First-principles data

crystal, space group, system, method, remark, theoretical band gap [eV], lab value
Ag4Pd2GaAl, P-6m2, -, r2SCAN-L, -, 0.00, -
RbKCa2As2, P4mm, lattice fixed to that of RbKCa2P2, rSCAN, -, 1.96, -
CaMg2SeS2, Immm, -, LDA, -, 2.58, -
YScGaN3, P3m1, "+1.5% strain along [1-100], no Poisson relaxation", LDA, -, 0.65, -
NbWIr6, P-6m2, -, PBEsol, -, 0.00, -
Ag3In2, P-3m1, -, HSE06, -, 0.00, -
Cs2AuAlH6, Cm, lattice fixed to that of Cs2AuGaH6, DD-RSH-CAM, -, 5.77, -
ZrNbMo2Ge2, P4mm, -, LDA, -, 0.00, -
Ga2AlB3N2As4, Cm, -, EV93, -, 0.00, -
Ta6O, C2/m, +2.4% (001) biaxial strain, HSE06, -, 0.00, -
Rb2ZnO2, Ibam, -, BEEF-vdW, -, 1.93, -
Nb2CoSi2, Immm, -, HISS, -, 0.00, -
Au3Cu5, Cmmm, 9 GPa, WC, -, 0.00, -
Al3B2P3N2, R3m, -, HSE06, -, 0.00, -
Fe2AlSi, Fm-3m, -, HSE12s, -, 0.00, -
V8Pd, I4/mmm, 1.5 GPa, PBEsol, -, 0.00, -
Ga4AlN2As3, R3m, +1% biaxial strain in the (0001) plane, r2SCAN+D3(BJ), -, 0.00, -
ThCr2Si2-type SrCo2Si2, -, -0.5% (001) biaxial strain, HSE06, -, 0.00, -
PdAuCuIn, P-1, -, HSE06, -, 0.00, -
CsSrH2F, P4/mmm, "+3% biaxial strain in the (001) plane, other dimensions held", HSE06, -, 3.85, -
Ba2MgF6, P-3m1, -, r2SCAN+D4, -, 8.25, -
BeCuAgGeS4, I-4, -, HISS+SOC, -, 2.08, -
AlTi, Cmme, -, PBEsol+DMFT, -, 0.00, "AlTi (P4/mmm): band gap = 0 eV (metallic, no gap)"
Ni3In, P63/mmc, -2.4% uniaxial strain along [1-100], HSE06, doubtful: the cell isn't fully relaxed, 0.00, "unstrained Ni3In (P63/mmc): band gap = 0 eV (a metal, no gap)"
InGaV2O8, C2/m, -, PBE0, -, 5.45, -
Ca4La4IrRu, I4/mmm, -, HSE06, -, 0.00, -
Sb2O2S, C2/c, -, PBE0, -, 2.28, -
GaAl2P3, Imm2, 4 GPa, LDA, -, 1.35, -
Mg2CdZnTe4, Pmm2, -, HSE06, -, 2.36, -
ScIr2Ga, Fm-3m, +2% biaxial strain in the (110) plane, HSE06, -, 0.00, -
Sc2InAlN4, P3m1, 4 GPa, SCAN, doubtful: the cell's symmetry or starting geometry may have kept it from a lower structure, 2.14, -
rutile SnO2, P42/mnm, +1.2% biaxial strain in the (110) plane, HSE06, -, 2.60, unstrained SnO2 (P42/mnm): band gap = 3.5 eV (approximate)